Calculated properties

We ran r2SCAN on Hg2InAlBr4 (P1) (on the lattice of Hg2InAlCl4) (remark: without LO-TO splitting) and found that its highest-frequency Γ mode without LO–TO splitting is 412 cm^-1. We ran PBEsol on TlLaF4 (P4/mmm, No. 123) (remark: without LO-TO splitting) and found that its highest-frequency Γ mode without LO–TO splitting is 367 cm^-1. When TiCrNiAl (F-43m, No. 216) is calculated with r2SCAN (remark: without LO-TO splitting), the highest-frequency Γ mode without LO–TO splitting is 321 cm^-1. When Ga3Al2AsSb4 (Imm2, No. 44) (-1.5% uniaxial strain along [010]) is calculated with r2SCAN (remark: without LO-TO splitting), the highest-frequency Γ mode without LO–TO splitting is 350 cm^-1. We ran optPBE-vdW on BiTeF (P63mc) (remark: without LO-TO splitting) and found that its highest-frequency Γ mode without LO–TO splitting is 204 cm^-1. We ran r2SCAN on CdCo3O4 (P-4m2, No. 115) (remark: not the ground state; without LO-TO splitting) and found that its highest-frequency Γ mode without LO–TO splitting is 482 cm^-1. When Hf2Ge (I4/mcm, No. 140) (+0.5% uniaxial strain along [110]) is calculated with HSE06 (remark: without LO-TO splitting), the highest-frequency Γ mode without LO–TO splitting is 252 cm^-1. We ran r2SCAN on brownmillerite Sr2In2O5 (Ima2) (+1.2% biaxial strain in the (100) plane) (remark: without LO-TO splitting) and found that its highest-frequency Γ mode without LO–TO splitting is 660 cm^-1. When CoNiZn2 (P4/mmm) is calculated with SOGGA (remark: without LO-TO splitting), the highest-frequency Γ mode without LO–TO splitting is 298 cm^-1. We ran PBEsol on AgGeP (R3m, No. 160) (on the lattice of AuGeP) (remark: without LO-TO splitting) and found that its highest-frequency Γ mode without LO–TO splitting is 447 cm^-1. We ran r2SCAN on CaBiS2Br (C2/m, No. 12) (+1% biaxial strain in the (010) plane) (remark: without LO-TO splitting) and found that its highest-frequency Γ mode without LO–TO splitting is 300 cm^-1. When FrFeF6 (R-3m, No. 166) (on the lattice of FrRuF6) is calculated with HSE06 (remark: without LO-TO splitting), the highest-frequency Γ mode without LO–TO splitting is 683 cm^-1. When δ-AuSn (P63/mmc) (+3% uniaxial strain along [1-100], other dimensions held) is calculated with SevenNet-l3i5 (machine-learned potential) (remark: without LO-TO splitting), the highest-frequency Γ mode without LO–TO splitting is 104 cm^-1. When MgSiO3 (Ibam, No. 72) (+3.38% shear strain between [001] and [010]) is calculated with PBEsol (remark: without LO-TO splitting), the highest-frequency Γ mode without LO–TO splitting is 1093 cm^-1. In experiments on unstrained MgSiO3 (R-3), the highest zone-centre phonon is 802 cm⁻¹ (powder, 293 K, Raman spectroscopy). We ran PBEsol on Na2InGaH4 (Amm2, No. 38) (+0.8% uniaxial strain along [001]) (remark: without LO-TO splitting) and found that its highest-frequency Γ mode without LO–TO splitting is 1614 cm^-1. When BaSi2 (P4332, No. 212) (+0.5% uniaxial strain along [001]) is calculated with PBEsol (remark: without LO-TO splitting), the highest-frequency Γ mode without LO–TO splitting is 368 cm^-1. In experiments on BaSi2 (orthorhombic, Pnma), the highest zone-centre phonon is 486 cm⁻¹ (film, Raman microscopy). When KAg2SbSe4 (I-42m) (+1% biaxial strain in the (100) plane) is calculated with MACE-MPA-0 (machine-learned potential) (remark: without LO-TO splitting), the highest-frequency Γ mode without LO–TO splitting is 213 cm^-1. We ran r2SCAN on Cs2MgH4 (I4/mmm, No. 139) (+1.6% uniaxial strain along [100], other dimensions held) (remark: without LO-TO splitting) and found that its highest-frequency Γ mode without LO–TO splitting is 1051 cm^-1. We ran SevenNet-0+D3(BJ) (machine-learned potential) on BiSb3STe5 (Pm, No. 6) (+1.2% uniaxial strain along [001]) (remark: without LO-TO splitting) and found that its highest-frequency Γ mode without LO–TO splitting is 172 cm^-1. When BaSrHf2O6 (R3, No. 146) (+0.75% shear strain between [0001] and [11-20]) is calculated with r2SCAN (remark: without LO-TO splitting), the highest-frequency Γ mode without LO–TO splitting is 674 cm^-1. When Zr2Si (I4/mcm, No. 140) is calculated with AM05 (remark: without LO-TO splitting), the highest-frequency Γ mode without LO–TO splitting is 338 cm^-1. We ran LDA on ZrHfN2 (P-6m2, No. 187) (remark: without LO-TO splitting) and found that its highest-frequency Γ mode without LO–TO splitting is 676 cm^-1. We ran r2SCAN on Zr2CoSi2 (C2/m, No. 12) (-2% uniaxial strain along [100]) (remark: without LO-TO splitting) and found that its highest-frequency Γ mode without LO–TO splitting is 424 cm^-1. When LuIr2Al3 (P6/mmm) is calculated with PBEsol (remark: without LO-TO splitting), the highest-frequency Γ mode without LO–TO splitting is 513 cm^-1. We ran r2SCAN on CoSn (P21/m, No. 11) (remark: without LO-TO splitting) and found that its highest-frequency Γ mode without LO–TO splitting is 267 cm^-1. When cubic perovskite KTaO3 (+2.4% shear strain between [001] and [110]) is calculated with r2SCAN (remark: without LO-TO splitting), the highest-frequency Γ mode without LO–TO splitting is 542 cm^-1. In experiments on unstrained KTaO3 (Pm-3m), the highest zone-centre phonon is 543 cm⁻¹ (powder, 300 K, infrared reflectivity). When Sc4InAlN6 (C2/m, No. 12) is calculated with r2SCAN (remark: without LO-TO splitting), the highest-frequency Γ mode without LO–TO splitting is 656 cm^-1. When Sc3Sb2Te (P-3m1, No. 164) is calculated with HSE06 (remark: without LO-TO splitting), the highest-frequency Γ mode without LO–TO splitting is 223 cm^-1. When Si5Sn (P3m1) is calculated with optPBE-vdW (remark: without LO-TO splitting), the highest-frequency Γ mode without LO–TO splitting is 475 cm^-1. We ran PBEsol on PbSnSSe (R3m, No. 160) (+0.8% biaxial strain in the (0001) plane) (remark: without LO-TO splitting) and found that its highest-frequency Γ mode without LO–TO splitting is 222 cm^-1. We ran r2SCAN on Cd4SSe3 (Pm) (+1.6% biaxial strain in the (001) plane, other dimensions held) (remark: without LO-TO splitting) and found that its highest-frequency Γ mode without LO–TO splitting is 248 cm^-1. We ran r2SCAN on L-Mg2NF (remark: without LO-TO splitting) and found that its highest-frequency Γ mode without LO–TO splitting is 587 cm^-1.